Q: What does HSE give for α-germanium monosulfide?
A: The calculated smallest valence-to-conduction band separation at the same k-point is 1.69 eV, the calculated fundamental gap including spin–orbit effects is 1.69 eV, the theoretical density is 3.97 g/cm³ and the E_hull (compound itself excluded from the hull) is 65 meV atom⁻¹.
As measured, it has a smallest direct gap of 1.6 eV (single crystal, room-temperature absorption), a band gap of 1.69 eV (orthorhombic layered, 80 K, optical absorption) and a density of 4.2 g/cm³ (orthorhombic, B16 type).

Q: What does HSE give for gadolinia [R-3m]?
A: The calculated smallest valence-to-conduction band separation at the same k-point is 4.74 eV.
Measurements on Gd2O3 (C2/m) find an optical gap of 5.1 eV (roughly, at an unstated temperature, by electron energy-loss spectroscopy, on a thinned polycrystal).

Q: What does HSE give for Na7O2(PO4) [Pna2_1]?
A: The calculated smallest valence-to-conduction band separation at the same k-point is 3.70 eV.

Q: What does HSE give for kappa-Ga2O3 [Pna21]?
A: The calculated smallest valence-to-conduction band separation at the same k-point is 4.28 eV.
As measured, it has a smallest direct gap of 4.9 eV (ε (κ)).